Calculated properties

We ran DFT-r2SCAN on NaPTeO5 [P-1] and found that its low-frequency dielectric constant is 12.
When Lu2Cu(SO4)2(TeO3)2 [P-1] is calculated with r²SCAN and HSE06, the low-frequency dielectric constant is 9.
When Ba3Pb2B3O9Br [C222_1] is calculated with DFT-r2SCAN, the low-frequency dielectric constant is 16.
When RhGaMgO4 [Imma] is calculated with DFT-r2SCAN, the low-frequency dielectric constant is 9.
We ran DFT-r2SCAN on Er2O2S [P-3m1] and found that its low-frequency dielectric constant is 13.
We ran DFT-r2SCAN on ZrMgY2O6 [P2_1/c] and found that its low-frequency dielectric constant is 23.
We ran DFT-r2SCAN on Al6Ba2O11 [Pnnm] and found that its low-frequency dielectric constant is 10.
We ran r²SCAN+U+rVV10 and HSE06 on CoAgF6 [P-1] and found that its low-frequency dielectric constant is 7.
We ran r²SCAN and r²SCAN+rVV10 on AuLaTe2 [Pbcm] and found that its low-frequency dielectric constant is 21.
We ran r²SCAN and r²SCAN+rVV10 on GaSiAsS [P3m1] and found that its low-frequency dielectric constant is 9.
When CuCsO [Cmcm] is calculated with r²SCAN and r²SCAN+rVV10, the low-frequency dielectric constant is 9.
We ran r²SCAN+U and HSE06 on ZnNi2AsO6 [P1] and found that its low-frequency dielectric constant is 13.
We ran DFT-r2SCAN on VIrSn [F-43m] and found that its low-frequency dielectric constant is 44.
When Al2Ge2O7 [P2_1/c] is calculated with DFT-r2SCAN, the low-frequency dielectric constant is 9.
When MnNaKO2 [Cccm] is calculated with r²SCAN+U and HSE06, the low-frequency dielectric constant is 13.
We ran r²SCAN and r²SCAN+rVV10 on α-Bi2Se3 and found that its low-frequency dielectric constant is 58. Measurements on it find a static permittivity of 113 (rhombohedral tetradymite, in the basal plane).
We ran DFT-r2SCAN on LaSeO4F [C2/m] and found that its low-frequency dielectric constant is 8.
We ran r²SCAN and r²SCAN+rVV10 on CuC4ONH7Cl [C2/m] and found that its low-frequency dielectric constant is 3.
When SrLa3MgAlO8 [Amm2] is calculated with DFT-r2SCAN, the low-frequency dielectric constant is 34.
When SnP2Se6 [R3] is calculated with r²SCAN and r²SCAN+rVV10, the low-frequency dielectric constant is 12.
When IrZnBa3O6 [C2/c] is calculated with PBEsol+U, the low-frequency dielectric constant is 18.
We ran r²SCAN and r²SCAN+rVV10 on Rb2AgTaS4 [Fddd] and found that its low-frequency dielectric constant is 6.
We ran r²SCAN and HSE06 on CuGeO3 [P2_1/c] and found that its low-frequency dielectric constant is 11.
We ran r²SCAN+U and HSE06 on NiTe6O13 [R-3] and found that its low-frequency dielectric constant is 23.